First-principles data

According to EV93, monoclinic Al4Se3S3 (No. 8) (uniaxial [001] strain of +1%, laterally clamped) has a computed smallest valence-to-conduction band gap at the same k-point of 2.053 eV. According to WC, triclinic double perovskite Sr2MgMoO6 has a computed smallest valence-to-conduction band gap at the same k-point of 2.239 eV. As measured, it has an optical gap of 2.7 eV (at room temperature, from the onset of optical absorption).